DFT results

formula & space group & system & experiment & method & E_vac − E_VBM [eV] \\
\hline
TeO3 & R-3c & (21-31) surface & - & r²SCAN & 6.33 \\
fluorite TiO2 & Fm-3m & (110) surface & TiO2 (P42/mnm): ionisation energy 8 eV ((110) face) & r²SCAN & 6.08 \\
BaTiWO6 & Pmc21 & (010) surface & - & r2SCAN+rVV10 & 6.07 \\
K2MnV2O7 & C2/c & (10-1) surface & - & r2SCAN+rVV10 & 4.22 \\
Cu3GaAl2O6 & P-3m1, No. 164 & (01-12) surface & - & r²SCAN & 4.79 \\
BaBe8As2P4 & Immm, No. 71 & (107) surface & - & r2SCAN+rVV10 & 4.01 \\
Ge3Si & I-42d, No. 122 & (100) surface & - & r²SCAN & 5.01 \\
Bi2CdS4 & R-3m, No. 166 & (0001) surface & - & r2SCAN+D4 & 6.45 \\